compound & symmetry & case & functional & remark & result & experimental value \\
\hline
YRb$_2$CsI$_6$ & R3 & - & PET-MAD-S 1.6+D3(BJ) (machine-learned potential) & without LO-TO splitting & highest zone-center phonon frequency 148 cm⁻¹ & - \\
FeCuC5N6O & I4mm & - & HSE & - & net magnetic moment 0.1 μB per atom & - \\
TaP & P$\bar{6}$2m & - & HSE & - & calculated band gap 0.0 eV & TaP (I41md): band gap = 0 eV (metallic, no gap) \\
ReMnSrBa$_2$O$_8$ & R3m & - & GGA-PBEsol & - & calculated band gap 0.0 eV & - \\
Ca$_5$SrO$_6$ & C2/m & - & v2-sregTM & doubtful & mean electron effective mass 0.55 electron masses & - \\
CaMgYWO6 & Cm & - & MACE-MPA-0 (machine-learned potential) & - & volume 13 Å³ per atom & - \\
ordered BCl$_{0.5}$Br$_{2.5}$ & Pm & pressure: 4 GPa & r2SCAN+D3(BJ) & - & volume 23 Å³ per atom & - \\
Cs2KCu3As2 & R-3m & - & r²SCAN & - & mean electronic relative permittivity 6.193; long-wavelength refractive index (mean over directions) 2.489 & - \\
HfVS$_3$Se & P3m1 & - & r2SCAN+rVV10 & - & volume 21 Å³ per atom & - \\
TlPt$_5$ & Cmmm & - & GGA-PBEsol & - & lowest optical phonon at the zone centre (negative if imaginary) 74.41 cm⁻¹ & - \\
CdCaBaAs$_2$ & Cmc2$_1$ & in the unit cell of BaCaCdSb$_2$ & GW (G0W0 from r2SCAN) & - & calculated smallest direct gap 0.747 eV & - \\
Zr2Co2Ag & Immm & +0.75% biaxial strain in the (001) plane & PET-OMat-S (machine-learned potential) & - & volume 17 Å³ per atom & - \\